First-principles data

When the magnesium manganese vanadium oxide Mg6MnVO8 in P4/mmm, No. 123 is calculated with r2SCAN+U, the maximum spin moment within an atomic sphere is 4.14 μ_B.

When the strontium cobalt molybdenum oxide Sr2CoMoO6 in P-1, No. 2 is calculated with r2SCAN+U, the maximum spin moment within an atomic sphere is 2.61 μ_B.

When the potassium manganese chromium oxide KMnCr2O8 in P-1, No. 2 is calculated with r2SCAN+U, the maximum spin moment within an atomic sphere is 3.25 μ_B.

We ran r2SCAN+U+rVV10 on the francium nickel chloride Fr2NiCl4 in I4/mmm, No. 139 and found that its maximum spin moment within an atomic sphere is 1.67 μ_B.

We ran r²SCAN on MnGeOTe in P21/m, No. 11 and found that its maximum spin moment within an atomic sphere is 4.24 μ_B.

We ran r²SCAN on the copper mercury fluoride Cu4HgF12 in Immm, No. 71 and found that its maximum spin moment within an atomic sphere is 0.95 μ_B, its mean spin-splitting energy over the uppermost 1 eV of the occupied bands is 0.010 eV, its average spin splitting in the lowest 1 eV of unoccupied states is 0.005 eV and its energy difference E_non-AM − E_AM between the most stable non-altermagnetic and altermagnetic orders is 5.0 meV per magnetic atom.

When InPuO6H2 in P-1, No. 2 is calculated with r2SCAN+U, the maximum spin moment within an atomic sphere is 1.04 μ_B.

We ran r2SCAN+U+rVV10 on the lithium iron bromide LiFeBr4 in I-4, No. 82 and found that its maximum spin moment within an atomic sphere is 3.90 μ_B.

We ran r2SCAN+rVV10 on Sr5Ge2Bi2 in Cmce, No. 64 and found that its maximum spin moment within an atomic sphere is 0.15 μ_B and its energy difference E_non-AM − E_AM between the most stable non-altermagnetic and altermagnetic orders is -6.7 meV per magnetic atom.

We ran r²SCAN on the Zr-Fe-Ru compound Zr4FeRu3 in P4/mmm, No. 123 and found that its maximum spin moment within an atomic sphere is 1.49 μ_B.

We ran r²SCAN on the Ti-Cu-Sn compound Ti10CuSn6 in P-31m, No. 162 and found that its maximum spin moment within an atomic sphere is 0.64 μ_B and its energy difference E_non-AM − E_AM between the most stable non-altermagnetic and altermagnetic orders is -8.6 meV per magnetic atom.

We ran r²SCAN on NiAg2Sr2O2Se2 in I4/mmm, No. 139 and found that its maximum spin moment within an atomic sphere is 1.52 μ_B.

We ran r²SCAN on FeNi8Ge2 in Immm and found that its maximum spin moment within an atomic sphere is 3.19 μ_B.

We ran r2SCAN+U on SrMnC2O6 in R-3, No. 148 and found that its maximum spin moment within an atomic sphere is 4.29 μ_B.

When SrCoO3 (cubic perovskite, Pm-3m) is measured, the ordered moment is 2.1 μB (polycrystal, for Co, electrochemical synthesis). When the strontium cobalt oxide SrCoO3 in C2221, No. 20 is calculated with r2SCAN+U, the maximum spin moment within an atomic sphere is 0.96 μ_B, the mean spin-splitting energy over the uppermost 1 eV of the occupied bands is 0.014 eV, the average spin splitting in the lowest 1 eV of unoccupied states is 0.022 eV and the energy difference E_non-AM − E_AM between the most stable non-altermagnetic and altermagnetic orders is 2.9 meV per magnetic atom.

Experiment gives MnCaGe2O6 (C2/c) an ordered moment of 4.1 μB (for Mn, 1.4 K). When clinopyroxene MnCaGe2O6 is calculated with r2SCAN+U, the maximum spin moment within an atomic sphere is 4.21 μ_B.

When the Mn-Rh-Zn compound Mn5Rh6Zn in Immm, No. 71 is calculated with r²SCAN, the maximum spin moment within an atomic sphere is 3.85 μ_B.

When the uranium platinum germanide UPtGe in Pnma, No. 62 is calculated with r²SCAN, the maximum spin moment within an atomic sphere is 2.30 μ_B and the energy difference E_non-AM − E_AM between the most stable non-altermagnetic and altermagnetic orders is -88 meV per magnetic atom.

We ran r²SCAN on the Hf-Cr-Al compound HfCr4Al in F-43m, No. 216 and found that its maximum spin moment within an atomic sphere is 2.46 μ_B and its energy difference E_non-AM − E_AM between the most stable non-altermagnetic and altermagnetic orders is -18 meV per magnetic atom.

We ran r²SCAN on the Hf-Mn-Ga-Sn compound HfMn6GaSn5 in P-6m2, No. 187 and found that its maximum spin moment within an atomic sphere is 3.49 μ_B and its energy difference E_non-AM − E_AM between the most stable non-altermagnetic and altermagnetic orders is -30 meV per magnetic atom.

When MoMn2CaBa4O12 in R3m, No. 160 is calculated with r2SCAN+U, the maximum spin moment within an atomic sphere is 2.54 μ_B.

When Gd6Cs2N2Te7 in C2/m, No. 12 is calculated with r2SCAN+rVV10, the maximum spin moment within an atomic sphere is 6.91 μ_B.

When the thallium iron sulfide Tl2Fe3S4 in Ibam, No. 72 is calculated with r²SCAN, the maximum spin moment within an atomic sphere is 3.24 μ_B and the energy difference E_non-AM − E_AM between the most stable non-altermagnetic and altermagnetic orders is -2.5 meV per magnetic atom.

When CoNi5Al6 in Cmmm is calculated with r²SCAN, the maximum spin moment within an atomic sphere is 1.19 μ_B.